Simulation summary

[r²SCAN] rhombohedral FrIrCl₆ (space group R3̄m): site-averaged Ir spin moment (incl. induced contributions) = 1.99 μB
[r²SCAN] hexagonal YNi₄Cu (space group P6̄m2): net magnetization = 0.2 μB per atom
[r²SCAN] monoclinic YMgCo (space group C2/m): site-averaged Co spin moment (incl. induced contributions) = 0.89 μB
[r²SCAN] monoclinic NiRu₂Ir₃ (space group C2/m): ε2 at 0.5 eV excluding the intraband (Drude) term = 186, ε2 at 0.75 eV excluding the intraband (Drude) term = 146, ε2 at 1 eV excluding the intraband (Drude) term = 118, ε2 at 1.25 eV excluding the intraband (Drude) term = 80, ε2 at 1.5 eV excluding the intraband (Drude) term = 60, ε2 at 2 eV excluding the intraband (Drude) term = 39
[GW (G0W0@r2SCAN)] chalcopyrite BeGeP₂: calculated energy gap = 1.8 eV
[r²SCAN] Fe4Ni3Pd (space group Pmma): formation enthalpy = -0.1 eV per atom
[r²SCAN] cubic PtIn₆Ge₂O₉ (space group Fm3̄m): per-atom electron population of the occupied Ge(4s) states = 0.6, occupied Ge 4s band center relative to the valence band maximum = -8.62 eV, per-atom electron population of the occupied Ge(4p) states = 1.0, occupied Ge 4p band center relative to the valence band maximum = -5.69 eV, per-atom electron population of the occupied O(2p) states = 4.9, occupied O 2p band center relative to the valence band maximum = -4.04 eV
[HSE06] rhombohedral silver chromium diselenide (space group R3m): calculated energy gap = 1.2 eV [measured: band gap = 0.5 eV (ordered layered phase, single crystal, optical conductivity from reflectivity)]
[r2SCAN+rVV10] PbCl4 (space group C2/c): incompressibility = 10 GPa
[r²SCAN] KTl2SbF6 (space group P21/c): Bader partial charge averaged over K sites = 0.89 e, Bader partial charge averaged over Tl sites = 0.87 e, Bader partial charge averaged over Sb sites = 2.24 e, Bader partial charge averaged over F sites = -0.81 e
[r²SCAN] La2Pt3Zn4In (space group P-4m2): Bader volume averaged over La sites = 21.8 Å3, Bader volume averaged over Pt sites = 25.6 Å3, Bader volume averaged over Zn sites = 14.8 Å3, Bader volume averaged over In sites = 20.2 Å3
[r²SCAN] monoclinic Ca₂Pt₂Zn₃Ga (space group Cm): shear modulus μ = 24.3 GPa, Young's modulus (Y) = 63.4 GPa, negative ratio of transverse to axial strain = 0.30, density = 7.98 g/cm3, inverse volume compressibility = 47.1 GPa, universal anisotropy index (5G_V/GR + KV/KR − 6) = 2.1
[r²SCAN] orthorhombic TaW₂MnB₄ (space group Pmm2): incompressibility = 301 GPa
[r2SCAN+rVV10] monoclinic C₃H₆Cl₄CuN₂O (space group P2₁/c): per-atom electron population of the occupied Cu(3d) states = 9.3, occupied Cu 3d band center relative to the valence band maximum = -2.17 eV, per-atom electron population of the occupied C(2p) states = 2.5, occupied C 2p band center relative to the valence band maximum = -5.80 eV, per-atom electron population of the occupied O(2p) states = 5.0, occupied O 2p band center relative to the valence band maximum = -5.91 eV
[r2SCAN+U] Ba2CuMgFe2F14 (space group C2/c): formation enthalpy = -3.2 eV per atom
[r²SCAN] betaII-lithium orthovanadate: average electron effective mass = 18.00 m_0
[r²SCAN] MgTi2CoIr2Ga2 (space group P-4m2): incompressibility = 177 GPa
[r²SCAN] tetragonal Sc₂NbNi₉ (space group P4/mmm): intraband plasma frequency = 2.87 eV, vF,rms = 3.27 ×10⁵ m/s, ρλ = 25.2 ×10⁻¹⁶ Ω m², smallest intraband plasma frequency = 2.76 eV, max. plasma freq. = 2.93 eV, electrical resistivity times electron mean free path (ρ·λ) for transport along the best axis = 24.5 ×10⁻¹⁶ Ω m²
[r²SCAN] tetragonal Na₂BaNp₂O₇ (space group I4/mmm): average electron effective mass = 6.00 m_0
[r²SCAN] orthorhombic Am₃Si₄ (space group Immm): unscreened intraband plasma energy = 2.78 eV, minimum Drude plasma frequency over polarization directions = 1.89 eV, lowest bulk plasmon energy = 14.20 eV, solar absorptance αs (opaque) = 53 %, luminous transmittance T_lum for a 10 nm thin film = 30 %, width of the photon-energy range with hyperbolic dispersion = 0.00 eV
[r2SCAN+rVV10] monoclinic Ba₅PdP (space group P2₁/m): dNN(Ba–Pd) = 3.08 Å, dNN(Ba–P) = 3.12 Å
[r²SCAN] triclinic Co₁₃Ir₂ (space group P1̄): resistivity × MFP, worst axis = 9.33 ×10⁻¹⁶ Ω m², degree of spin polarization of the current = 25 %
[r²SCAN] triclinic CaScSi₃O₈(OH) (space group P1̄): r2SCAN band gap without spin-orbit coupling = 5.85 eV
[r²SCAN] tetragonal CeRh₂B₂C (space group I4/mmm): per-atom electron population of the occupied B(2p) states = 2.4, centroid of the occupied B 2p PDOS (EF = 0) = -4.47 eV, per-atom electron population of the occupied C(2p) states = 3.3, centroid of the occupied C 2p PDOS (EF = 0) = -4.19 eV
[r2SCAN+rVV10 shifted to the HSE06 gap] hexagonal Rb₃K₃Se₄S₂ (space group P6̄2m): calculated absorption onset energy minus bandgap = 2.21 eV, absorption threshold for vertical transitions at α = 10 μm⁻¹ = 4.66 eV, direct absorption coefficient at 589 nm = 0.00 per μm, ideal solar cell efficiency for a 0.5 μm thick absorber with direct absorption only = 6.5 %
[r²SCAN] cubic Ta₃Ir (space group Pm3̄n): Bader partial charge averaged over Ta sites = 0.78 e, Bader partial charge averaged over Ir sites = -2.34 e
[r²SCAN] orthorhombic Hf₃GeAs₂ (space group Immm): CIELAB lightness L* = 69, redness (a*) = -2, b* (CIELAB color) = -4, chroma C* = 4
[r2SCAN shifted to the HSE06 gap] monoclinic Ca₂ScSbO₆ (space group C2/m): absorption threshold for vertical transitions at α = 1 μm⁻¹ = 6.32 eV, calculated absorption onset energy minus bandgap = 0.79 eV, absorption threshold for vertical transitions at α = 10 μm⁻¹ = 6.55 eV, direct absorption coefficient at 589 nm = 0.00 per μm, ideal solar cell efficiency for a 0.5 μm thick absorber with direct absorption only = 0.0 %
[r2SCAN+rVV10] rhombohedral Gd₆BCl₁₂ (space group R3̄): Nv at 300 K = 3.2e+19 cm^-3, VB1–VB2 splitting in the spin channel of the VBM = 1.44 eV, splitting between the highest spin-up and highest spin-down valence states = 1.14 eV
[r²SCAN] Sr2Pt5Si3 (space group Ibam): ε2 at 3 eV excluding the intraband (Drude) term = 9.1, ε2 at 5 eV excluding the intraband (Drude) term = 5.3
[r²SCAN] tetragonal BaRhIrGa₂ (space group I4̄m2): dNN(Ir–Ga) = 2.47 Å, dNN(Rh–Ga) = 2.47 Å, dNN(Ba–Rh) = 3.45 Å
[r2SCAN shifted to the HSE06 gap] monoclinic HgPdP₂O₇ (space group C2/c): static refractive index n(0) = 1.78, optical permittivity ε_opt = 3.18, real part of the complex refractive index at 589 nm = 1.81, long-wavelength birefringence = 0.072, birefringence at 589 nm = 0.079, constringence = 35